boron nitride, C_N defect in a sheet, doped with 25% carbon by HSE06@PBE → IP 6.17 eV
Al₂NP(112̄0) surface (No. 156), thickness t = 5.2 Å by PBE → IP 5.39 eV
Pb₃S₂Se(112̄0) surface (No. 164), thickness t = 4.2 Å by LDA → IP 4.98 eV
antimony(III) telluride (No. 62), freestanding sheet, 1 monolayer by HSE06@PBE → IP 5.03 eV
zinc-blende GaP (F-43m), (110) surface, 5.8 Å film by PBEsol → IP 5.44 eV [experiment: ionisation energy = 6.01 eV ((110) face)]
GaAlO₃(112̄0) surface (No. 161), thickness t = 7.4 Å by HSE06@PBE → IP 8.39 eV
CSi3 (P3m1), (11-20) surface, 6.7 Å film by PBEsol → IP 4.74 eV
zinc-blende indium(III) phosphide(110) surface (No. 216), thickness t = 6.2 Å by PBEsol → IP 5.21 eV [experiment: ionisation energy = 5.85 eV ((110) face, photoemission)]
orthorhombic germanium monosulfide, freestanding sheet, 2-layer-thick film by r2SCAN → IP 5.12 eV [experiment: GeS (orthorhombic (GeS-type, Pnma)): ionisation energy = 5.7 eV (photoemission)]
InGa₂Sb₃(100) surface (No. 44), thickness t = 8.8 Å by PBE → IP 4.38 eV
InGaSSe (No. 160), freestanding sheet, 2-layer-thick film by PBE0@PBE (remark: doubtful) → IP 6.65 eV
Zn5S3Te2 (C2), (100) surface, 8.9 Å film by r2SCAN → IP 5.63 eV
InGaSe₂ (No. 186), freestanding sheet, 1 monolayer by LDA (remark: doubtful) → IP 6.07 eV
WMoSeTe₃ (No. 6), freestanding sheet, 3-layer-thick film by LDA (remark: doubtful) → IP 5.27 eV
InBP2 (P3m1), (11-20) surface, 7.2 Å film by LDA → IP 5.07 eV
cubic BAs (F-43m), (110) surface, 10.1 Å film by PBE0@PBE → IP 5.85 eV
CdSnMoO₆(112̄0) surface (No. 149), thickness t = 10.7 Å by HSE06@PBE → IP 8.74 eV
Ge2Sb2S5 (P-3m1), sheet, 2 layers by rev-vdW-DF2 → IP 5.57 eV
rock-salt zinc(II) oxide(110) surface (No. 225), thickness t = 15.1 Å by PBEsol → IP 5.17 eV [experiment: ZnO (P63mc): ionisation energy = 7.82 eV (photoemission threshold)]
tungsten disulphide (No. 194), freestanding sheet, 2-layer-thick film by PBE+D3(BJ) → IP 5.28 eV [experiment: WS2 (R3m): ionisation energy = 5.74 eV (film, 1 layer)]
aluminium tantalate(001) surface (No. 12), thickness t = 12.4 Å by PBE → IP 6.83 eV
MgPbO₂ (No. 99), freestanding sheet, 4-layer-thick film by r²SCAN+rVV10 (remark: doubtful) → IP 4.53 eV
zirconium dioxide, film with its surfaces parallel to the (100) planes, ~7 Å thick by PBEsol → IP 7.45 eV
Ga3As2Sb (I-4m2), (100) surface, 6.3 Å film by MS2 → IP 4.88 eV
scacchite (MnCl2) (R-3m), sheet, 1 layer by rev-vdW-DF2 (remark: not the ground state) → IP 6.42 eV
alpha-PbO2-type GeO2 (Pbcn), (100) surface, 4.4 Å film by PBE → IP 8.05 eV
YSc₂AlN₄(010) surface (No. 12), thickness t = 4.8 Å by PBE → IP 3.42 eV
BiScSb₂Se₂Te₄, freestanding sheet by LDA (remark: doubtful) → IP 5.69 eV
Sc₄InN₅(100) surface (No. 12), thickness t = 18.4 Å by HSEsol → IP 3.69 eV
Ga₃AlAs₄(010) surface (No. 8), thickness t = 10.2 Å by HSE06@PBE → IP 5.55 eV
Li₂ClF(110) surface (No. 123), thickness t = 9.5 Å by HSE06@PBE (remark: doubtful: the cells may differ in a second way, such as a distortion that only some of them made, so their differences needn't come from the stated change) → IP 8.79 eV
In3NAs2 (P3m1), (11-20) surface, 8.0 Å film by LDA → IP 5.19 eV